Simulation summary

| formula | symmetry | case | theory | volume [Å³/atom] | experiment |
|---|---|---|---|---|---|
| KBr | No. 194 | - | PBEsol | 43.1 | KBr (Fm-3m): volume = 35.94 Å³/atom (diffraction) |
| WMo3Te8 | Pmm2 | - | rev-vdW-DF2 | 25.4 | - |
| ordered Hf0.5Zr0.5O2 | No. 115 | (001) in-plane biaxial strain of -1.2% | PBEsol | 10.7 | - |
| Hf2Zr2TiO10 | R-3m | - | SevenNet-l3i5 (machine-learned potential) | 10.8 | - |
| γ-CuTi-type AgTi | - | - | r2SCAN | 16.9 | AgTi (P4/mmm): volume = 17.17 Å³/atom (diffraction) |
| rock-salt YSb | Fm-3m | - | PW91 | 29.8 | volume = 29.28 Å³/atom (diffraction) |
| NaO2 | No. 136 | - | PBEsol | 12.9 | NaO2 (Pnnm): volume = 13.53 Å³/atom (diffraction) |
| RuZrS4 | Cmmm | at 2.5 GPa | PBEsol | 19.3 | - |
| GeSiO4 | I-4m2 | - | PBE | 9.9 | - |
| ordered Si0.125Ge0.875 | No. 215 | (111) in-plane biaxial strain of +0.8% | LDA | 21.8 | - |
| wurtzite CdSe | P63mc | - | TPSS | 29.8 | volume = 28.05 Å³/atom (diffraction) |
| InCuF4 | No. 65 | - | SevenNet-0 (machine-learned potential) | 14.7 | - |
| Ga8Te2Se3S3 | Cm | - | rev-vdW-DF2 | 25.3 | - |
| PtCo3GeSi3 | No. 146 | - | PBE | 12.2 | - |
| ordered SbAsSe1.5Te1.5 | No. 6 | -1.2% [100] uniaxial strain | PET-OMAD-S+D3(BJ) (machine-learned potential) | 25.6 | - |
| rock-salt PbSe | Fm-3m | - | rev-vdW-DF2 | 30.4 | volume = 28.71 Å³/atom (diffraction) |
| La2FeAlO6 | R-3 | -1.5% uniaxial strain along [0001] | PBEsol | 11.2 | - |
| AgCsF3 | No. 140 | (100) in-plane biaxial strain of -1.2% | PBE | 18.7 | unstrained AgCsF3 (I4/mcm): volume = 17.94 Å³/atom (diffraction) |
| GaTi2 | No. 194 | - | PBE | 16.2 | volume = 16.15 Å³/atom (diffraction) |
| Al3Ni2 | P4/mmm | - | PBE | 13.1 | - |
| Ga3BAs4 | No. 160 | - | PBE | 21.6 | - |
| ordered Ba0.5Sr0.5TiO3 | No. 123 | at 6 GPa | PET-MAD-S 1.6 (machine-learned potential) | 11.9 | - |
| wurtzite CdS | No. 186 | (0001) in-plane biaxial strain of -0.8% | PET-OMat-S (machine-learned potential) | 25.9 | unstrained CdS (P63mc): volume = 25.12 Å³/atom (diffraction) |
| Mo3Nb2HfN6 | No. 156 | - | PBEsol | 10.3 | - |
| ordered Ga0.2Al0.8P | No. 44 | +0.5% [010] uniaxial strain | PBE | 20.9 | - |
| AuScGa2 | Fm-3m | - | PET-MAD-S 1.6 (machine-learned potential) | 17.2 | - |
| GaAl3B2N6 | P3m1 | - | PET-MAD-S 1.6 (machine-learned potential) | 9.1 | - |
| HfCuNaSe3 | No. 62 | +3.6% [001] uniaxial strain | PET-OMat-S (machine-learned potential) | 23.0 | unstrained HfCuNaSe3 (Pnma): volume = 22.00 Å³/atom (diffraction) |
| NiTi7Si8 | No. 8 | - | PBE | 14.8 | - |
| Ti3O5 | No. 12 | (100) in-plane biaxial strain of -1% | r2SCAN | 10.8 | unstrained Ti3O5 (C2/m): volume = 10.93 Å³/atom (diffraction) |
| ordered W0.5Mo0.5S1.75Se0.25 | No. 8 | - | PBE+D3(BJ) | 17.7 | - |
| VPbGd3O8 | No. 63 | - | PBE+U | 15.1 | - |